Simulation summary

formula; symmetry; system; method; remark; result; measured
Na3I2Br(11-20); P-6m2; film thickness 6.5 Å; r2SCAN+D4; -; VBM depth below vacuum 6.16 eV; -
KMgP; P4/nmm; Ba-for-K substitution (BaK), site fraction 1/8; PBE; doubtful; "cell spin magnetic moment 0.007 Bohr magnetons; maximum local spin moment 0.001 Bohr magnetons"; -
Ga2AlAsSb2; P21; In substituting for Ga (next to 4 Sb), 1 in 8; WC; doubtful: it includes the strain energy of another functional's geometry; ΔE_sub 0.26 eV; -
ordered YTa0.5Nb0.5O4; C222; -; PBEsol; -; volume per atom 14.5 Å3/atom; -
body-centered cubic niobium metal; -; neutral vacancy (VNb), 32-atom host supercell, chemical potentials taken from the elemental phases; r²SCAN; doubtful; defect formation enthalpy ΔHf 2.57 eV; Nb (Im-3m): vacancy formation energy 2.6 eV (monovacancy formation enthalpy, positron annihilation)
wurtzite gallium(III) phosphide(10-10); P6_3mc; film thickness 13.2 Å; PBE; -; electron affinity 3.87 eV; GaP (F-43m): electron affinity 3.8 eV
Cd4Hg2S5Te; P1; neutral native S interstitial (S_i), 24 atoms per supercell; HSE06; -; "calculated widest band gap in the vicinity of the Fermi level 1.131 eV; calculated E_LUMO − E_HOMO 1.131 eV"; -
Th2Ga; I4/mcm; Zn-for-Ga substitution (ZnGa), site fraction 1/8; PBEsol; -; D(E) averaged from about 0.4 eV below to about 0.4 eV above EF 1.050 states/eV per atom; -
Mg6SiSnGe(100); Imm2; film thickness 9.2 Å; HSE06; -; calculated lowest direct band-gap energy E_dir 0.876 eV; -
chalcopyrite cadmium tin arsenide; -; neutral As-on-Sn antisite (AsSn), 32-atom host supercell, chemical potentials taken from the elemental phases; rSCAN; doubtful: it includes the strain energy of another functional's geometry; defect formation enthalpy ΔHf 1.26 eV; -
rock-salt aluminum nitride(001); -; film thickness 6.1 Å; PBEsol; -; electron affinity 1.67 eV; AlN (P63mc): electron affinity 1.9 eV
InGaAsP; Pmc21; -; PBE; -; average distance d_avg from As to the 4 nearest atoms 2.585 Å; -